First-principles data

Compound  Symmetry  Case  Functional  V/N [Å³ per atom]  experiment
C  R-3m  +1% uniaxial strain along [1-100]  vdW-DF2  9  unstrained C (Fd-3m): volume 5.67 Å³/atom (293 K, diffraction)
galena (lead sulphide)  Fm-3m, no. 225  -  PBE  27  volume 25.91 Å³/atom (150 K, diffraction)
monoclinic Zn2Mg5O7  C2/m, no. 12  +1.5% [010] uniaxial strain  MACE-MPA-0+D3(BJ) (machine-learned potential)  10  -
trigonal HgZn5Te6  P3m1, no. 156  -  LDA  28  -
zinc blende gallium(III) phosphide  F-43m, no. 216  -  r2SCAN+D3(BJ)-ATM  20  volume 20.24 Å³/atom (diffraction)
CoZrN2Cl  F222  +3.6% biaxial strain in the (001) plane  PBEsol  15  -
cubic Mo4NbLu  F-43m, no. 216  -  PBEsol  18  -
tetragonal AlZr  P4/mmm, no. 123  -  r²SCAN  19  -